1. rutile-type palladium(II) fluoride: PBE density of states within about 0.2 eV of the Fermi energy 0.777 states/eV per atom
2. BaTiO3 (space group Amm2), -0.5% biaxial strain in the (001) plane: PET-OMAD-S (machine-learned potential) mean atomic volume 13 Å^3/atom; vs observed: unstrained BaTiO3 (Amm2): volume 12.87 Å³/atom (diffraction)
3. stannite copper manganese tin sulfide, biaxially strained by +1.5% in the (001) plane: PBEsol out-of-plane strain ε⊥ for the (001) orientation -2.028 %
4. Ga6NP5 (space group C222, no. 21), +2.4% equibiaxial strain in (001), other strain components zero: PBE harmonic mean of the directional hole effective masses 0.161 m_e, strain energy 12.56 meV atom⁻¹, average in-plane stress (tensile positive) 4.215 GPa
5. ZrTaSiGe (space group Pmm2, no. 25), +1% equibiaxial strain in (010), other strain components zero: PBEsol average nearest-neighbor distance 2.665 Å, minimum first-shell coordination distance d_min of Zr 2.723 Å, d_max from Zr to its first coordination shell 3.208 Å
6. 3R-tantalum diselenide: r2SCAN+rVV10 mean atomic volume 22 Å^3/atom; vs observed: TaSe2 (P63/mmc): volume 21.58 Å³/atom (diffraction)
7. HfTaNiSi2 (space group I-4m2, no. 119): SevenNet-l3i5 (machine-learned potential) formation energy per atom -0.5 eV atom⁻¹
8. Be3ZnS3Se (space group R3m): PBEsol low-frequency dielectric constant 8